* fcc cobalt metal, at 20 GPa: PBEsol cell length a 3.398 Å, density 9.974 g cm⁻³, mean nearest-neighbor separation 2.403 Å, minimum distance from Co to its nearest neighbors 2.403 Å, distance from cobalt to the furthest atom in its first coordination sphere 2.403 Å, relative volume change -6.527 %; vs lab value: Co (fcc, Fm-3m) at ambient pressure: density 8.8 g/cm³ (298 K); Co (β (fcc), Fm-3m) at ambient pressure: a = 3.548 Å (298 K)
* LiSnNO (space group Pca21): PBE (remark: doubtful: it includes the strain energy of another functional's geometry) formation energy -0.90 eV per atom
* Mo3Se4Te4Ti (space group Pm), -1.2% biaxial strain in the (001) plane: rev-vdW-DF2 atomic volume 23.0 Å3/atom
* wurtzite aluminium arsenide, on the lattice of GaAs: PET-OMAD-S (machine-learned potential) bulk elastic modulus 72 GPa; vs lab value: unstrained AlAs (zincblende, F-43m): bulk modulus 77 GPa
* Pb2Ru (space group P4_2/mnm): SevenNet-l3i5 (machine-learned potential) atomic volume 26.3 Å3/atom
* AlIn3N4 (space group Pm): PBE+D3 (remark: doubtful: the gap is so narrow that the bands may be inverted) electron effective mass 0.06 mₑ
* La2Ni7 (space group R-3m), +2% biaxial strain in the (0001) plane: PET-MAD-S 1.6 (machine-learned potential) total energy per atom referenced to zero strain 7.639 meV atom⁻¹, mean in-plane stress σ_∥ (positive = tensile) 4.105 GPa
* InAlO3 (space group Cm): MACE-MPA-0 (machine-learned potential) (remark: without LO-TO splitting) highest-frequency Γ mode without LO–TO splitting 691 cm⁻¹
* AuCu3OS (space group R3m): PBE (remark: doubtful) atomic volume 17.6 Å3/atom
* ReSSe (space group R3m): optB88-vdW theoretical band-gap energy 0.00 eV; vs lab value: ReSSe (alloy, P-1): optical gap 1.39 eV (exciton peak in optical absorption)
* 1T-titanium(IV) selenide, -0.8% biaxial strain in the (0001) plane: PBE+D3(BJ) atomic volume 20.3 Å3/atom; vs lab value: unstrained TiSe2 (P-3m1): volume 21.80 Å³/atom (diffraction)
* hafnium(IV) oxide (space group Pca2_1), +2% uniaxial strain along [100]: PBEsol static dielectric constant κ 22.2; vs lab value: HfO2 (orthorhombic ferroelectric, Pca21): static permittivity 30 (approximate value, polycrystalline film)
* GeO4Sn (space group P2_1/c), +3% biaxial strain in the (001) plane, other dimensions held: PBE mean nearest-neighbor separation 1.957 Å, minimum distance from Sn to its nearest neighbors 2.075 Å, distance from tin to the furthest atom in its first coordination sphere 2.129 Å
* cubic KSF (space group Fm-3m), -0.8% uniaxial strain along [001]: PBE (remark: without LO-TO splitting) highest-frequency Γ mode without LO–TO splitting 701 cm⁻¹; vs lab value: unstrained K2SiF6 (Fm-3m): highest zone-centre phonon 740 cm⁻¹ (powder, infrared absorption in Nujol mull)
* PtTe (space group R-3m), +1% biaxial strain in the (0001) plane: rev-vdW-DF2 atomic volume 23.3 Å3/atom; vs lab value: unstrained PtTe (R-3m): volume 22.65 Å³/atom (diffraction)
* Ge3TiO8 (space group P2/m), on the lattice of Ge3HfO8: GW (G0W0@PBE) theoretical band-gap energy 2.75 eV